Co2VSi3 (space group R3m, No. 160), (11-20) facet, 5.6 Å thick film by HISS => E_vac − E_F 4.70 eV
PtSn2NbS8 (space group P2/m, No. 10) by rev-vdW-DF2 => computed E_g 0.00 eV
TiCaSb2 (space group R-3m, No. 166), Nb substituting for Ti, substitution level 1/7 by HSE06 => mean density of states in a window of roughly ±0.4 eV centred on E_F 0.310 states/eV per atom
WZrGe (space group Pnma, No. 62), neutral He at an interstitial site, simulation box of 24 atoms by LDA => mean density of states in a window of roughly ±0.4 eV centred on E_F 0.442 states/eV per atom
tetragonal ZrO2, Ru substituting for Zr, substitution level 1/16 by PBEsol => total spin moment per cell 2 μB, maximum site-projected spin moment 1.161 μB
Cs3F2Cl (space group P-3m1, No. 164), (11-20) facet, 11.0 Å thick film by r2SCAN+D4 => E_vac − E_CBM 0.57 eV
CoAuO2 (space group R-3m, No. 166), neutral O-site vacancy, 28-atom cell, chemical potentials of the pure elements by r2SCAN => formation energy 3.16 eV
Nb2TiCN2 (space group I4/mmm, No. 139), (110) facet, 4.3 Å thick film by EV93 => computed E_g 0.00 eV
TaYBa2O6 (space group I4/m, No. 87), Ca substituting for Y, substitution level 1/4 by r2SCAN+D3(BJ) => computed largest gap near E_F 4.173 eV, computed E_gap (HOMO-LUMO) 0.000 eV [experiment: undoped TaYBa2O6 (Fm-3m): band gap = 4.6 eV (powder, diffuse reflectance)]
B1 NpSe by r2SCAN => mean density of states in a window of roughly ±0.2 eV centred on E_F 1.882 states/eV per atom, average band velocity magnitude at E_F 1.673 10⁵ m/s, DOS spin polarization near E_F 70.75 %, maximum site-projected spin moment 3.902 μB [experiment: ordered moment = 1.3 μB (for Np)]
Al3AsSb2 (space group I-4m2, No. 119), (100) facet, 10.6 Å thick film by TASK => E_vac − E_CBM 3.98 eV
AlZnFe2 (space group P4/mmm, No. 123) by PBEsol+DMFT => long-time d-shell moment in the paramagnet (maximum over sites) 1.669 μB, largest instantaneous d-shell magnetic moment 2.197 μB
monoclinic In2Ge2O7, Ca substituting for In, substitution level 1/6 by GW (G0W0@HSE06) => computed E_gap (HOMO-LUMO) 2.676 eV
Zn3Ru (space group I4/mmm, No. 139), (100) facet, 7.4 Å thick film by LDA => mean density of states in a window of roughly ±0.2 eV centred on E_F 0.610 states/eV per atom
CdTe (space group Pnma, No. 62), (001) facet, 11.5 Å thick film by PBEsol => computed direct gap E_g,dir 1.252 eV [experiment: bulk CdTe (sphalerite, F-43m): band gap = 1.5 eV (at Γ)]
BiSO3F (space group P21/m), (010) surface, 10.6 Å film by HSE12+SOC => ionization potential (IP) 7.43 eV
NiPt3Ca2Ge4 (space group P-4m2, No. 115), neutral Ge-site vacancy (site 2 of 3), 30-atom cell, chemical potentials of the pure elements by HSE06 (remark: doubtful: it includes the strain energy of another functional's geometry) => formation energy 1.18 eV
Ag2CaGeS4 (space group I222, No. 23), (100) facet, 6.8 Å thick film by PBEsol => E_vac − E_CBM 4.29 eV
LaPSe (space group Pnma), neutral La vacancy, 24-atom cell, from the pure elements by SevenNet-l3i5 (machine-learned potential) => formation energy 5.53 eV
Mn2GeI6 (space group P-31m, No. 162), nanosheet, 1 layer thick by HSEsol (remark: not the ground state) => net magnetic moment μ 1.11 μB per atom
SnIn2Zr5 (space group I4/mcm, No. 140), Ge substituting for In, substitution level 1/8 by PBEsol => ΔE_sub -1.63 eV
vysotskite (PdS) (space group P4_2/m, No. 84), N substituting for S, substitution level 1/16 by HSE06 => computed largest gap near E_F 0.392 eV, computed E_gap (HOMO-LUMO) 0.000 eV [experiment: undoped PdS (P42/m): band gap = 1.6 eV]
AgRbS3, (001)-cut slab, around 10 Å in thickness, indices relative to the ordered structure's axes, outermost S exchanged for Te by PBEsol+D3(BJ) => E_vac − E_CBM 3.48 eV
AgLaFr2Br6 (space group Fm-3m, No. 225), neutral Br-site vacancy, simulation box of 40 atoms by PBEsol => total spin moment per cell 1 μB, maximum site-projected spin moment 0.276 μB